Computed values

According to BLYP, HfFe6Ge6 in P6/mmm (-2.4% equibiaxial strain in (10-10), other strain components zero) has a density of states within about 0.4 eV of the Fermi level of 0.932 states/eV per atom, a spin polarisation near the Fermi level of -41.98 % and a largest spin moment on one atom of 1.344 μB. In the lab, unstrained HfFe6Ge6 (P6/mmm) shows an ordered moment of 1.9 μB (for Fe, powder neutron diffraction at low temperature). At the HSE06+D3 level, MgAl2SnO6 in P-3m1 shows a lattice constant a of 3.070 Å, a lattice constant c of 13.75 Å, a density of 4.334 g/cm³ and a mean distance to the nearest neighbour of 1.870 Å. At the HSE06 hybrid DFT level, Sr2SnIrO6 in C2/m shows a magnetic moment of 0.10 μB/atom. At the HSE06 hybrid DFT level, CsK2AsO4 in I-42m (+1% axial strain in the [110] direction) shows a computed smallest direct gap of 5.201 eV, a hole mass (harmonic mean over directions) of 3.697 m_e, an energy relative to the unstrained cell of 0.101 meV/atom and a uniaxial stress, positive in tension of 0.159 GPa. At the GGA-PBEsol level, Y3CuSe6 in P-1 shows a density of states within about 0.2 eV of the Fermi level of 0.217 states/eV per atom, a shear modulus (Hill average) of 21.44 GPa, a Young's modulus (Hill average) of 56.56 GPa, a Poisson's ratio (Hill average) of 0.319, a longitudinal speed of sound in a polycrystal of 3.812 km/s and a transverse speed of sound in a polycrystal of 1.965 km/s. At the GGA-PBEsol level, TaPt2S2Se4 in P3m1 shows a density of states within about 0.2 eV of the Fermi level of 0.274 states/eV per atom. According to HSE06 hybrid DFT, chalcopyrite MgGeP2 (external pressure of 3 GPa) has a computed smallest direct gap of 2.003 eV. As measured, MgGeP2 (sphalerite, F-43m) at ambient pressure has a band gap of 2.0 eV. At the optPBE-vdW level, Si4CSn2Ge in P1 shows a density of states within about 0.4 eV of the Fermi level of 0.278 states/eV per atom.